First-principles data

With GGA-PBEsol, we obtain for Hf2Nb3N5 in R-3m (at 20 GPa) an average volume per atom of 10.2 Å^3/atom. With GGA-PBEsol, we obtain for Nb₃Se₈Ta in P2/m, #10 an average DOS within approximately ±0.4 eV of the Fermi level of 0.643 states/eV per atom. With PET-OMAD-S+D3(BJ) (machine-learned potential), we obtain for Cd2SeTe in P-4m2 (-0.8% biaxial strain in the (001) plane) an average volume per atom of 29.9 Å^3/atom. With GGA-PBEsol, we obtain for GeSiW in P3₂12, #153 (under uniaxial strain of -1.5% in the [0001] direction) a minimum optical phonon frequency ω_min at the Γ point (imaginary modes negative) of 129.2 cm-1. Calculations on Al₄InN₆Sc in Cm, #8 (biaxially strained by -1.5% in the (010) plane) with PET-MAD-S 1.6 (machine-learned potential) yield an average volume per atom of 11.5 Å^3/atom. With GGA-PBE, we obtain for Cd₅PbTe₆ in C2/m, #12 an average volume per atom of 29.9 Å^3/atom. With GGA-PBEsol, we obtain for an ultrathin sheet of BiSbSnTe₄ an a of 4.321 Å, an avg. NN distance r_NN of 3.053 Å and a geometric thickness (center to center of the outermost atoms) of 11.09 Å. Calculations on Ag₂NbO₆Ta in R-3, #148 with mBJ yield an electron effective mass of 0.60 m0. With r²SCAN, we obtain for c-Na₃S₄Sb (at 2 GPa) an average volume per atom of 21.4 Å^3/atom. Experiment gives Na3S4Sb (P-421c) at ambient pressure a volume of 23.39 Å³/atom (diffraction). Calculations on CdO₃Sn in Cm, #8 (biaxially strained by +2% in the (100) plane) with GGA-PBE (remark: doubtful: the gap is so narrow that the bands may be inverted) yield an orientationally averaged effective hole mass (harmonic average) of 0.269 m0. With WC, we obtain for Hf₅Si₃ in P6₃/mcm, #193 an average DOS within approximately ±0.4 eV of the Fermi level of 0.497 states/eV per atom. With GGA-PBEsol, we obtain for Cu₃Ni in Cmme, #67 an average DOS within approximately ±0.2 eV of the Fermi level of 0.655 states/eV per atom, a spin polarisation of the electronic states near the Fermi level of -27.10 % and a maximum local spin moment of 0.237 μB. With PBE+rVV10L, we obtain for AlAsInSb in P3m1, #156 (biaxially strained by +1.5% in the (10-10) plane) an E_strained − E_unstrained of 3.934 meV/atom and a ⟨σ_∥⟩ (tension positive) of 1.437 GPa. With HSE06@PBE, we obtain for Al4P3As in I-42m (+1% biaxial strain in the (001) plane) a theoretical minimum direct energy gap of 2.109 eV. With GGA-PBE, we obtain for AgCl₆K₂Lu in Fm-3m, #225 (at 1 GPa) an a of 10.49 Å, a mass density of 3.303 g/cm³, an avg. NN distance r_NN of 2.804 Å, a d_min(K–first shell) of 3.708 Å, a distance from K to its farthest first-shell neighbor of 3.708 Å and a relative change in volume ΔV/V_0 of -3.533 %. With revPBE, we obtain for an ultrathin sheet of NbSe₂ (in the MoSe₂ lattice) a minimum optical phonon frequency ω_min at the Γ point (imaginary modes negative) of 125.8 cm-1. With GGA-PBEsol, we obtain for Cl₂FeP₂Ti₂ in Cm, #8 (remark: doubtful) an enthalpy of formation of -0.88 eV per atom. Calculations on Al2B2N3As in P-6m2 with rev-vdW-DF2 yield an orientationally averaged effective hole mass (harmonic average) of 0.160 m0. Calculations on BaSc₄Si₃ in P4/mmm, #123 with GGA-PBEsol yield an average DOS within approximately ±0.2 eV of the Fermi level of 0.751 states/eV per atom. Calculations on CrN₃Sr₃ in P6₃/m, #176 (under uniaxial strain of +3% in the [1-100] direction) with PBE+rVV10L yield a theoretical band gap of 0.00 eV. Calculations on an ultrathin sheet of GeSc₂Se₂Te₂ (isotropic in-plane strain of -0.5%) with r²SCAN yield an average DOS within approximately ±0.2 eV of the Fermi level of 0.232 states/eV per atom. Calculations on AlGaSb₂ in R3m, #160 with SevenNet-0 (machine-learned potential) yield a Hill shear modulus of 16.83 GPa, a VRH-averaged elastic modulus E of 44.91 GPa, a second-order elastic constant C11 of 68.96 GPa, a second-order elastic constant C12 of 34.45 GPa, a second-order elastic constant C13 of 32.27 GPa and a second-order elastic constant C33 of 71.13 GPa. With GGA-PBEsol, we obtain for LaIr3Si2 in P6/mmm a mass density of 12.88 g/cm³, an avg. NN distance r_NN of 2.576 Å, an a of 5.593 Å, a cell length c of 3.674 Å and a mean distance d_avg of the 4 nearest atoms from the Ir site of 2.446 Å. With GGA-PBE, we obtain for N₄Sn₃ in P31c, #159 a theoretical band gap of 0.34 eV. In experiments on N4Sn3 (Fd-3m), the band gap is 1.6 eV (powder, soft X-ray absorption and emission spectroscopy). With GGA-PBE, we obtain for an ultrathin sheet of In₂SSe a minimum optical phonon frequency ω_min at the Γ point (imaginary modes negative) of 65.82 cm-1. Calculations on GeIn₆N₈Zn in P3m1, #156 with SevenNet-0 (machine-learned potential) (remark: without LO-TO splitting) yield a highest phonon wavenumber at q = 0 (without LO–TO splitting) of 581 cm-1. With DFT-LDA, we obtain for BiO₃Ru in R3c, #161 (biaxially strained by +1.6% in the (0001) plane) an average DOS within approximately ±0.2 eV of the Fermi level of 0.634 states/eV per atom, an E_strained − E_unstrained of 7.696 meV/atom and a ⟨σ_∥⟩ (tension positive) of 6.367 GPa. Calculations on KMnP2S7 in C2 with PET-OMat-S (machine-learned potential) yield an enthalpy of formation of -0.53 eV per atom. Calculations on CuZn3O4 in Imm2 with GGA-PBEsol yield an average volume per atom of 11.2 Å^3/atom. Calculations on MgZnO2 in R-3m (-4.5% biaxial strain in the (0001) plane) with rigid-ion Morse (force field) yield an average volume per atom of 8.7 Å^3/atom. With vdW-DF2, we obtain for an ultrathin sheet of ReSe₄Ti a WF of 5.76 eV. Calculations on Hf2ZrV2O10 in R3m with vdW-DF yield a maximum local spin moment of 1.091 μB.